| Compound | Space group | System | Theory | Remark | Result | experiment |
|---|---|---|---|---|---|---|
| RbLiH₂Br₂Cl₂ | C2 | +2.4% uniaxial strain along [010] | HSEsol | - | calculated smallest valence-to-conduction band gap at the same k-point 5.574 eV | - |
| LaCeCu₂Ge₂ | P6̄m2 | - | MACE-MPA-0 (machine-learned potential) | - | polycrystalline shear modulus in the Voigt-Reuss-Hill approximation 36.68 GPa; polycrystalline Young's modulus (Hill) 93.21 GPa; elastic stiffness constant C11 138.3 GPa; elastic stiffness constant C12 39.17 GPa; elastic stiffness constant C13 50.20 GPa; elastic stiffness constant C33 75.23 GPa | - |
| Cd₅Hg₂STe₆ | Cm | -2.4% biaxial strain in the (001) plane | DFT (r2SCAN) | - | volume 33.1 Å³ per atom | - |
| C6H18N8O6S2 | P-1 | -3.6% biaxial strain in the (001) plane, other dimensions held | r2SCAN+D3(BJ) | - | electron effective mass 2.07 mₑ | - |
| ScZrSnN | P-6m2 | on the lattice of ScTiSnN | DFT (r2SCAN) | - | mean density of states in a window of roughly ±0.2 eV centred on EF 0.286 states/eV per atom | - |
| Cu₂CrGeSe₄ | I4̄2m | +1.5% biaxial strain in the (001) plane | DFT (PBEsol) | - | calculated energy gap 0.00 eV | - |
| C8H4N2S2 | P21/c | at 6 GPa | PET-OMAD-S+D3(BJ) (machine-learned potential) | - | volume 8.9 Å³ per atom | C8H4N2S2 (P21/c) at ambient pressure: volume = 11.69 Å³/atom (153 K, diffraction) |
| Nb₂MoReSe₈ | P3m1 | -3% biaxial strain in the (0001) plane, other dimensions held | r2SCAN+rVV10 | - | mean density of states in a window of roughly ±0.4 eV centred on EF 0.546 states/eV per atom; E_strained − E_unstrained 26.36 meV atom⁻¹; average in-plane normal stress (+ tensile, − compressive) -6.402 GPa | - |
| Ga2Al3O8 | C2/m | - | DFT (PBEsol) | - | enthalpy of formation -2.49 eV per atom | - |
| V₆AgSe₈ | R3̄ | - | hybrid DFT (HSE06) | - | enthalpy of formation -0.72 eV per atom | - |
| BaLaTi₂O₆ | P4/mmm | at 10 GPa | DFT (PBEsol) | - | volume 11.7 Å³ per atom | - |
| BaSnBi₂ | Cmcm | +3% biaxial strain in the (100) plane | TM | - | mean density of states in a window of roughly ±0.2 eV centred on EF 0.508 states/eV per atom | - |
| YCu2Sc2Te2O4 | I4/mmm | - | r2SCAN+D3(BJ) | - | mean density of states in a window of roughly ±0.4 eV centred on EF 0.138 states/eV per atom | - |
| TiPt₅P | P4/mmm | +1% biaxial strain in the (001) plane | DFT (PBEsol) | - | calculated energy gap 0.00 eV | - |
| NbWSe5 | P21/m | +2.4% biaxial strain in the (100) plane, other dimensions held | rev-vdW-DF2 | - | mean density of states in a window of roughly ±0.4 eV centred on EF 0.233 states/eV per atom; E_strained − E_unstrained 11.64 meV atom⁻¹; average in-plane normal stress (+ tensile, − compressive) 3.469 GPa | - |
| LiGaTe₂ | I4/mcm | - | hybrid DFT (HSE06) | doubtful: it includes the strain energy of another functional's geometry | enthalpy of formation -0.62 eV per atom | - |